Calculated properties

Formula & Space group & System & measured & Theory & Volume per atom [A^3/atom] \\
\hline
SbSI & Pnma & - & volume 29.49 Å³/atom (diffraction) & PBE+D3(BJ) & 28.8 \\
Ru4Zn2SnGe & P4/mmm & 3 + 3 superlattice & - & optB88-vdW & 14.9 \\
BaPbTi$_2$O$_6$ & No. 26 & 2/2 SL & - & PET-OMat-S (machine-learned potential) & 13.3 \\
Cs2Na2TeS & P4mm & 1 + 1 superlattice & - & rSCAN & 35.2 \\